Computed values

When scheelite-type sodium periodate [I41/a, #88] is calculated with PBE0 (remark: of the electrons alone, at long wavelengths), the refractive index is 1.65 and the birefringence is 0.0364. As measured, it has a refractive index of 1.705 (powder, at 589 nm, in the basal plane, grain immersion in white light).
We ran HSE06+D3 on monoclinic Li2SO4·H2O [P21, #4] (remark: of the electrons alone, at long wavelengths) and found that its refractive index is 1.47 and its birefringence is 0.0325. In the lab, it shows a refractive index of 1.4882 (monoclinic, at 589 nm, greatest principal value) and a size of the birefringence of 0.024 (single crystal, at 1064 nm).
When CsCl-type thallium(I) bromide [Pm-3m, #221] is calculated with PBE0 (remark: of the electrons alone, at long wavelengths), the refractive index is 2.26 and the birefringence is 0.000. Experimentally, it has a refractive index of 2.424 (CsCl type, at 578 nm).
We ran GGA-PBE on wurtzite cadmium sulphide (remark: of the electrons alone, at long wavelengths) and found that its refractive index is 2.47 and its birefringence is 0.0149. Experiment gives it a refractive index of 2.34 (at 1064 nm) and a size of the birefringence of 0.018 (single crystal, at 650 nm).
When cubic strontium nitrate [Pa-3, #205] (on the r2SCAN structure) is calculated with r2SCAN with independent particles and r2SCAN's gap, at 589 nm, the refractive index is 1.76 and the birefringence is 0.000. In experiments on Sr(NO3)2 (Pa-3), the refractive index is 1.567 (cubic, at 589 nm).
When BaCuB2O5 [C2] is calculated with LDA (remark: of the electrons alone, at long wavelengths), the refractive index is 2.11 and the birefringence is 0.602.
We ran r2SCAN0 on monoclinic CaTe2O5 [P21/c, #14] (remark: of the electrons alone, at long wavelengths) and found that its refractive index is 1.80 and its birefringence is 0.142.
When triclinic Mo10Ag6O33 [P-1, #2] is calculated with revPBE (remark: it relaxed far from the starting structure; of the electrons alone, at long wavelengths), the refractive index is 1.84 and the birefringence is 0.173.
We ran GGA-PBEsol on SrGa2S4 [Fddd] (remark: of the electrons alone, at long wavelengths) and found that its refractive index is 2.35 and its birefringence is 0.257.
We ran HSE06+D3 on orthorhombic strontium azide [Fddd, #70] (remark: of the electrons alone, at long wavelengths) and found that its refractive index is 1.68 and its birefringence is 0.366.
We ran BLYP on CdCl2-type nickel(II) iodide (remark: it relaxed far from the starting structure; of the electrons alone, at long wavelengths) and found that its refractive index is 2.08 and its birefringence is 1.01.
We ran HSE on trigonal Nb2Mn4O9 [P-3c1, #165] (on the r2SCAN+rVV10 structure) (remark: on the structure from r²SCAN+rVV10, of the electrons alone, at long wavelengths) and found that its refractive index is 2.19 and its birefringence is 0.0802.
When Al2Mo3O12 [P21/c] is calculated with BLYP (remark: of the electrons alone, at long wavelengths), the refractive index is 1.76 and the birefringence is 0.0230.
When tetragonal TiLi2GeO5 [P4/nmm, #129] is calculated with B3LYP (remark: of the electrons alone, at long wavelengths), the refractive index is 1.81 and the birefringence is 0.0728.
When orthorhombic bismuth(III) sulfide is calculated with RPBE (remark: it relaxed far from the starting structure; of the electrons alone, at long wavelengths), the refractive index is 2.69 and the birefringence is 1.23.
We ran r²SCAN on cubic sodium molybdate [Fd-3m, #227] (remark: of the electrons alone, at long wavelengths) and found that its refractive index is 1.68 and its birefringence is 0.000. In experiments on Na2MoO4 (Fd-3m), the refractive index is 1.714 (powder, at 589 nm, grain immersion).
When zinc-blende BP [F-43m] is calculated with HSE (remark: of the electrons alone, at long wavelengths), the refractive index is 2.89 and the birefringence is 0.000. In the lab, it shows a refractive index of 3.26 (at 514.5 nm, 298 K, Brewster angle).
We ran HSE on tetragonal lithium gadolinium fluoride [I41/a, #88] (on the r2SCAN+rVV10 structure) (remark: on the structure from r²SCAN+rVV10, of the electrons alone, at long wavelengths) and found that its refractive index is 1.50 and its birefringence is 0.0347.
When orthorhombic barium titanium germanate [Cmm2, #35] is calculated with B3LYP (remark: of the electrons alone, at long wavelengths), the refractive index is 1.75 and the birefringence is 0.0208.
When orthorhombic lanthanum gallate [Pnma, #62] (on the r2SCAN structure) is calculated with r2SCAN with independent particles and HSE06's gap, at long wavelengths, the refractive index is 2.06 and the birefringence is 0.0292.
When beta-silver molybdate (on the r2SCAN+rVV10 structure) is calculated with r²SCAN (remark: of the electrons alone, at long wavelengths), the refractive index is 2.22 and the birefringence is 0.000.
When rock-salt rubidium chloride [Fm-3m, #225] is calculated with r²SCAN (remark: of the electrons alone, at long wavelengths), the refractive index is 1.50 and the birefringence is 0.000. Experimentally, RbCl (Fm-3m) has a refractive index of 1.494 (powder, at 589 nm, grain immersion in white light).
We ran HSE on TbFeO3 [Pnma] (on the r2SCAN+D4 structure) (remark: on the structure from r²SCAN+D4, of the electrons alone, at long wavelengths) and found that its refractive index is 2.24 and its birefringence is 0.0477.